Calculated properties

marcasite iron ditelluride, (010) surface, 9.4 Å thick layer; DFT-PBE (remark: doubtful); average nearest-neighbor distance ⟨dNN⟩ 2.499 Å; height difference between the highest and lowest nuclei in the film 8.164 Å; shortest interatomic distance 2.430 Å
rhombohedral bismuth triselenide; r2SCAN+D3(BJ); theoretical bandgap 0.62 eV; vs observed: band gap = 0.3 eV (298 K)
Co1 Ni1 Si2 (No. 31), (100) surface, 9.5 Å thick layer; DFT-PBE; surface energy per unit area 1.99 J/m²
Cl2 Cs1 I1 Sn1 (No. 123); WC; theoretical bandgap 0.33 eV
zinc silicon nitride (No. 156), (11-20) surface, 7.6 Å thick layer; HSE06@PBE; ionisation energy 6.19 eV
indium monoselenide (No. 160), 2D sheet, 2-layer slab; PBE0@PBE; theoretical bandgap 2.29 eV; vs observed: InSe (R3m): band gap = 1.62 eV (nanostructure, 4 layers, 300 K, Photoluminescence)
lithium fluoride; DFT-r2SCAN; theoretical bandgap 10.33 eV; vs observed: band gap = 13.6 eV (NaCl structure)
ordered In0.5Ga0.5AlO3 (No. 8), P_O (next to 2 Al, 1 Ga and 1 In), 1 out of 18; PBE+D3; total magnetic moment per cell 1 μ_B; maximum site-projected spin moment 0.647 μ_B